a-InGaZnO4 model prepared by cooling at 3 K/ps, O atom (bonded to 1 In, 1 Ga and 2 Zn; 3.94 Å from the defect) at an O vacancy (charge 0; the missing O was bonded to 3 Ga; nearest metals Ga at 1.7 Å, Ga at 1.9 Å, Ga at 2.4 Å, Ga at 2.8 Å and Zn at 3.3 Å) by r²SCAN (remark: such values missed their lab check; a learned potential made the glass) => ¹⁷O quadrupolar coupling constant C_Q -2.86 MHz, η (EFG) 0.74
reaction RhH(PF3)4(g) + 23/2 CH3CH(CH3)OH(g) → Rh(s) + 23/2 CH3C(CH3)O(g) + 4 PH3(g) + 12 HF(g) by optB88-vdW//rev-vdW-DF2 (remark: this method missed its lab check, putting depositions too far uphill) => ΔEel for the reaction 15.95 eV, free energy of reaction, ΔGr, at 200 °C and a partial pressure of 1 bar for each gas 2.31 eV, free energy of reaction, ΔGr, at 300 °C and a partial pressure of 1 bar for each gas -0.10 eV, free energy of reaction, ΔGr, at 400 °C and a partial pressure of 1 bar for each gas -2.51 eV
a-SiBCN containing 8 at.% H (Si28B24N54C8H10 cell), reaction B-C + HF → B-F + H-C of one molecule with one B-C bond, one 1.55 Å B-C bond singled out for a low TS, attacked B center bearing 2 N and 1 C, outgoing C attached to 3 B and 1 Si with its other bonds 93°, 99° and 105° from the one that breaks by PBE0-D3(BJ) on r2SCAN+rVV10 geometries (remark: not checked against measurements; the glass is a bond-switching model; this glass's gap and easiest reactions may be those of defects) => energy of the unreacted molecule adjacent to the bond vs. the isolated molecule and guest-free glass -0.75 eV
H-covered Si(001)-2×1, with its top two layers of Ge, reaction H* + H* → H2(g) (recombinative desorption; both atoms leave one Ge atom) with both atoms from the first of two neighbouring top atoms that aren't dimerised (GeH-H and GeH-H), 2.36 nm² cell by r2SCAN+rVV10 (remark: not checked against measurements) => reaction energy ΔEr to the isolated products 0.85 eV, ΔE(ads. products), pre-desorption reaction energy 1.07 eV
(001)Si/SiO2 structure (model no. 3), Si atom (bonded to 1 H at 1.49 Å, 1 O at 1.62 Å and 2 Si at 2.30 to 2.32 Å; bonded to the added H; 2.6 Å into the Si from the interface) at a regular Si-Si bond with added 2 H (charge 0; 0.6 Å into the Si from the interface) in a stack by HSE06 ΔSCF (remark: atoms' shifts narrowly missed their lab check; one small model of the interface; atoms move off their sites; a lower structure may be missing; the frozen core made Si's shifts 12% too large in test molecules) => Si 2p core-level shift relative to the mean binding energy inside defect-free Si 0.77 eV
4H-carborundum, point defect Ni_Si, 4H polytype, charge +1, spin 1/2, on the hexagonal site of Si, about Cs symmetry, nucleus: Ni with 4 C at 1.92 to 1.94 Å, part of the defect and with the most spin by HSE (remark: transition-metal guests' couplings missed their lab check; much of the isotropic part may be the PAW potential's error; the orbital term is left out, and may be large) => ⁶¹Ni A-tensor principal value (smallest in magnitude) -49.9 MHz, ⁶¹Ni principal hyperfine coupling constant of intermediate magnitude 66.0 MHz, largest-magnitude principal value of the ⁶¹Ni hyperfine tensor 86.8 MHz, ⁶¹Ni core-polarisation contact hyperfine term 62.0 MHz
glassy Ga2O3, O atom (bonded to 3 Ga; 2.84 Å from the defect) at interstitial H (charge -1; as H on metal; nearest metals Ga at 1.6 Å, Ga at 2.4 Å, Ga at 2.6 Å, Ga at 2.9 Å and Ga at 2.9 Å) by LAK on r2SCAN geometries (remark: such values missed their lab check; a learned potential made the glass; the structure isn't a minimum in HSE06; usually not the lowest form at this charge) => ¹⁷O quadrupolar coupling constant C_Q -4.62 MHz
nickel monoaluminide (space group Pm-3m), (110) facet, without surface reconstruction by r2SCAN+rVV10 on rescaled PBEsol geometries (remark: not checked against measurements) => electron work function 4.91 eV [experiment: work function 4.81 eV (CsCl structure (B2), (110) face, photoemission low-energy cutoff)]
O/TiN(111) (1 ML in bulk-continuation N sites, 1/3 of the O present as OH), Br atom (no bond to the surface; accepting 2 H bonds from O) of reacted HBr (split into Br (with no bond to the surface) and H (on O)), adsorbate coverage of 1.08 per nm² by r2SCAN ΔSCF on r2SCAN+rVV10 geometries (remark: its lab check passed, but had no case like this; an idealized termination; other products may be lower) => Fermi-referenced Br 3d5/2 XPS binding energy calibrated to a single measured peak 67.96 eV
an isolated pair of neutral B and Fe atoms, lowest electronic state found, relative to the separate atoms by scalar-relativistic MP2 (remark: not checked against measurements) => interaction energy ΔE_int at 0.1 Å 9348.2 eV, interaction energy ΔE_int at 0.125 Å 6532.9 eV, interaction energy ΔE_int at 0.15 Å 4779.6 eV, interaction energy ΔE_int at 0.2 Å 2757.0 eV, interaction energy ΔE_int at 0.25 Å 1697.7 eV, interaction energy ΔE_int at 0.3 Å 1104.8 eV
CF adsorbed on Ir(111)-(2×2)-O with 0.25 ML O in fcc hollows, coverage 0.98 per nm², reacted: split into CO (with O from the surface, on Ir) and F (on Ir), 1 C-F bond opened by r2SCAN+rVV10 (remark: not checked against measurements; other products may be lower) => reactive chemisorption energy, gas-phase reference (negative = exothermic) -6.25 eV
O adatom on Mo(110) precovered with 7.1 CO per nm², A = 1.12 nm² by optB88-vdW//rev-vdW-DF2 (remark: the same calculation in rev-vdW-DF2 missed its lab check on clean surfaces) => E_f (vs. H2O(g), H2(g)) -1.73 eV, change in adsorption energy relative to the clean surface (positive = weaker binding) 0.18 eV
aqueous cleavage of the Si-Si bond of Si(SiH3)(CH3)(OH)-SiH3 (a cluster model of silicon with carbon) by HF2⁻, with 3 extra explicit water molecules and 1 M etchant, via an associative route by ωB97M-V/C-PCM//B3LYP-D4 (remark: this method missed its lab check) => overall free-energy barrier ΔG‡ (25 °C, largest climb from the reactants or any earlier minimum) 65.2 kJ/mol, common logarithm of the transition-state theory (TST) rate per bond per second in 1 molar etchant at 25 °C 1.4
gas-phase dissociative ionization e⁻ + HCOOMe → OCH3 + HCO⁺ + 2 e⁻, parent molecule: methyl formate by ωB97M-V//ωB97X-D3(BJ) => thermochemical threshold Eth(0 K) 12.40 eV
MgAg2In (space group Fm-3m) by GGA-PBEsol (remark: the lattice has imaginary phonons at 295 K in one or more functionals) => lattice parameter a 6.641 angstrom
α-cristobalite SiO2(101) terminated by 4.9 non-geminal single silanol groups per nm², reaction O-Hf(C5H5)(NMe2)2* + H → O-Hf(C5H5)(NMe2)(NMeCH2)* + H2 (hydrogen abstraction by a radical; following O-H* + HfCp(NMe2)3 → O-Hf(C5H5)(NMe2)2* + HNMe2; the grafted Hf is bonded to one O of the surface), surface supercell of 1.63 nm² by ωB97M-V//r2SCAN+rVV10 (remark: not checked against measurements) => adsorption energy before reaction (negative if bound) 0.17 eV, reaction energy from separated reactants to separated products -0.52 eV, reaction energy to the adsorbed product state, referenced to the separated reactants, before desorption -0.57 eV, desorption energy E_des (gaseous product) 0.06 eV
gas-phase reaction Al(CH3CH(CH3)O)(CH3)2 + Si(OCH3)(OSiH3)3 → Al(OSi(OSiH3)3)(CH3)2 + CH3CH(CH3)OCH3, second reactant: a molecular model of a methoxy group; surface modeled: silica by ωB97M-V//ωB97X-D3(BJ) => Eckart tunnelling correction κ for the highest-energy TS at 100 °C 1.3, Eckart tunnelling correction κ for the highest-energy TS at 200 °C 1.2, Eckart tunnelling correction κ for the highest-energy TS at 300 °C 1.1, Eckart tunnelling correction κ for the highest-energy TS at 400 °C 1.1
YNiIn (space group P-62m), r2SCAN-optimized geometry by PBEsol + Boltzmann transport with a constant relaxation time (remark: the same calculation in r2SCAN missed its lab check on Hall coefficients for a constant mean free path; so anisotropic that a polycrystal's value can lie far from the mean) => ordinary low-field Hall coefficient RH for B ∥ a at 295 K (negative for electrons) 1.79 ×10⁻¹⁰ m³/C, ordinary weak-field Hall coefficient at 295 K with the field along the c axis (negative for electron-like carriers) 11.5 ×10⁻¹⁰ m³/C, direction-averaged ordinary low-field Hall coefficient RH at 295 K (negative for electrons) 5.01 ×10⁻¹⁰ m³/C
Hf6NiSb2 (space group P-62m), r2SCAN-optimized geometry by r2SCAN+SOC => mean Fermi velocity vF 4.08 ×10⁵ m/s
the gas-phase dissociative electron attachment e⁻ + InClI2 → InClI + I⁻ by PBE0-D3(BJ)//ωB97X-D3(BJ) (remark: not checked against measurements) => thermochemical threshold Eth(0 K) -0.41 eV
amorphous In-Ga-Zn oxide (In:Ga:Zn = 2:1:1), O atom (bonded to 4 In at 2.10 to 2.33 Å), defect-free, quenched sample 3 by r2SCAN with semicore states (remark: such values missed their lab check; a learned potential made the glass) => ¹⁷O quadrupolar coupling constant C_Q 2.42 MHz
gaseous GeMe3(NCO)⁺, doublet, cation of: (isocyanato)trimethylgermane by ωB97X-D3(BJ) => max. bond angle C-Ge-N 115 deg
the B20 CoSi(001) / 7 atomic planes of N-terminated rock-salt TaN(111) / B20 CoSi(001) junction, listed from the bottom up, matched at 5:12:5 surface cells, strained by up to 2.7%, each crystal's close-packed rows turned from the last one's by 7° then 7° by PBEsol + Landauer transport (remark: the same calculation in r2SCAN missed its lab check on sharp joins of pure metals; an idealized interface; a layer is distorted or partly rebuilt; may not be converged; sensitive to the cell, as the crystal has few channels; its magnetic state is unsure; a lower structure may exist) => RA_↑ 75.7 fΩ m², specific resistance for spin-down electrons 80.5 fΩ m²
bare Ta(110), ordered monolayer of the phosphonic acid C4H11O3P (R-PO(OH)2 → RPO3H* + ½ H2, R = butyl), 5.21 molecules per nm², 2 per cell by optB88-vdW on rev-vdW-DF2 geometries (remark: not checked against measurements; a proton has passed between the heads, so the equation gives their average form) => ΔE_rxn per molecule (vs uncoated surface + gas, negative if favourable) -3.37 eV
wurtzite GaN (space group P63mc), interstitial Cu, charge +1, atom: N with 4 Ga at 1.94 to 2.05 Å and 1 Cu at 2.00 Å, 2.0 Å from the defect by r²SCAN => ground-state partial charge on nitrogen from Bader analysis -1.58 e, defect-induced change in the Bader charge on nitrogen 0.03 e
an isolated pair of neutral Be and Ba atoms, lowest electronic state found by scalar-relativistic r2SCAN => HOMO energy at 0.9 Å -2.72 eV, HOMO energy at 1 Å -2.65 eV, HOMO energy at 1.1 Å -2.58 eV, HOMO energy at 1.2 Å -2.54 eV, HOMO energy at 1.3 Å -2.51 eV, HOMO energy at 1.4 Å -3.19 eV
3-layer stack of MoSi2N4 in AbBcBbA BcCaCcB CbBaBbC stacking, stacking written from the bottom layer up, anion sites capitalized by optB86b-vdW (remark: not checked against measurements) => vdW gap d_vdW between layers 1 and 2 from the bottom (atomic plane to atomic plane) 2.987 angstrom, vdW gap d_vdW between layers 2 and 3 from the bottom (atomic plane to atomic plane) 2.886 angstrom
the reaction PO* → O* + P* on Al/Ir-terminated IrAl(110) by harmonic transition-state theory on rev-vdW-DF2 (remark: this method missed its lab check on barriers) => log10 of the forward rate coefficient in s⁻¹ at 200 °C 7.0, log10 of the forward rate coefficient in s⁻¹ at 300 °C 8.1, log10 of the forward rate coefficient in s⁻¹ at 400 °C 8.8, log10 kb (s⁻¹ per site, unit coverages) at 300 °C 7.7
Ti2Sn3 (space group Cmce), at the r2SCAN equilibrium geometry, lattice constants ordered a < c < b by r2SCAN + Boltzmann transport with a constant relaxation time (remark: this method missed its lab check on Hall coefficients for a constant mean free path; the mean Hall coefficient's sign depends on the scattering that is assumed; so anisotropic that a polycrystal's value can lie far from the mean) => ordinary low-field Hall coefficient RH for B ∥ a at 295 K (negative for electrons) -2.36 ×10⁻¹⁰ m³/C, ordinary RH (B ∥ b, B → 0, 295 K) -3.82 ×10⁻¹⁰ m³/C, ordinary weak-field Hall coefficient at 295 K with the field along the c axis (negative for electron-like carriers) -13.4 ×10⁻¹⁰ m³/C, direction-averaged ordinary low-field Hall coefficient RH at 295 K (negative for electrons) -6.53 ×10⁻¹⁰ m³/C
Si vacancy on the Pd/Si-terminated (0001) surface of Fe2P-type Pd2Si, most stable termination, unreconstructed by GGA-PBEsol (remark: the same calculation in r2SCAN missed its lab check on pure metals' adatoms; the crystal distorts easily, so it may depend on the cell) => energy barrier to migration 1.06 eV, Ea of diffusion, formation energy included, stoichiometric crystal at 300 °C 1.92 eV
V (space group Im-3m), interstitial N, most stable site, N next to 6 V by r²SCAN (remark: run without spin, though r2SCAN would give the crystal moments) => lowest of the three local vibrational mode energies of N (host atoms fixed) 65 meV, second-lowest of the three local vibrational mode energies of N (host atoms fixed) 65 meV, highest vibrational mode energy ħω of N (host atoms fixed) 91 meV
initially bare InP(110), after adsorbing 10.9 H per nm², removal of one surface atom as PH3(g), 1.47 nm² cell by rev-vdW-DF2//r2SCAN+rVV10 (remark: not checked against measurements; a rebuilt layer, which a real surface needn't reach; an upper bound) => energy of removal at the most favourable site found, using surface ligands where any are needed 0.74 eV